Calculations on LaMo3N5W (P4mm) with r2SCAN yield a volume of 12.4 Å³ per atom.
Calculations on Ag2Cs2GeS4 (Fddd) with r2SCAN+rVV10 yield a volume of 31.2 Å³ per atom.
Calculations on BiF6Lu (Fm-3m) with r2SCAN yield a volume of 21.3 Å³ per atom.
With r2SCAN, we obtain for Ga6Hf4Pt6Ru (Im-3m) a volume of 16.2 Å³ per atom.
With r2SCAN+rVV10, we obtain for Cs2VAl2As4 (P42/mcm) a volume of 28.2 Å³ per atom.
Calculations on Ba2LaBiO6 (Fm-3m) with r2SCANh yield a volume of 17.1 Å³ per atom.
With r2SCAN, we obtain for MnS2Zn (I-42d) a volume of 20.4 Å³ per atom.
Calculations on CoCr4O8Zn (F-43m) with r2SCAN+U yield a volume of 10.4 Å³ per atom.
Calculations on S2SnTa (P6_3/mmc) with r2SCAN yield a volume of 21.0 Å³ per atom. Experiment gives S2SnTa (P63/mmc) a volume of 20.49 Å³/atom (diffraction).
With r2SCAN+U, we obtain for O7P2V (Cc) a volume of 11.9 Å³ per atom. Experiment gives O7P2V (P21) a volume of 12.38 Å³/atom (diffraction).
Calculations on KZnN (I4/mmm) with r2SCAN yield a volume of 22.4 Å³ per atom.
With r2SCAN, we obtain for BC2LuMg (P4/nmm) a volume of 13.9 Å³ per atom.
With r2SCAN, we obtain for AgGaMg (Pnma) a volume of 18.0 Å³ per atom.
Calculations on HRhScSi (Pnma) with r2SCAN yield a volume of 12.2 Å³ per atom.
Calculations on CsCdSb (I41md) with HSEsol yield a volume of 36.9 Å³ per atom.
With r2SCAN, we obtain for Li2NiCrO4 (Imma) a volume of 8.5 Å³ per atom.
With r2SCAN+rVV10, we obtain for SbC2H5Cl2 (P-1) a volume of 13.9 Å³ per atom.
Calculations on Cs5Nb2Sn10 (Amm2) with r2SCAN yield a volume of 38.8 Å³ per atom.
Calculations on NaCl-type stannous telluride with r2SCAN+rVV10 yield a volume of 31.7 Å³ per atom. In the lab, SnTe (Fm-3m) shows a volume of 31.45 Å³/atom (diffraction).
With r2SCAN, we obtain for CdI2-type vanadium(II) iodide a volume of 34.1 Å³ per atom.
Calculations on H7Li2Nb (I4/mmm) with r2SCAN yield a volume of 8.6 Å³ per atom.
Calculations on MgPt4Rb (Cmmm) with r2SCAN yield a volume of 20.3 Å³ per atom.
Calculations on Nb2Ni4O9 (C2/c) with r2SCAN+U yield a volume of 10.6 Å³ per atom. As measured, Nb2Ni4O9 (Pbcn) has a volume of 10.57 Å³/atom (diffraction).
Calculations on CsAcSnO4 (I4mm) with r2SCANh yield a volume of 16.5 Å³ per atom.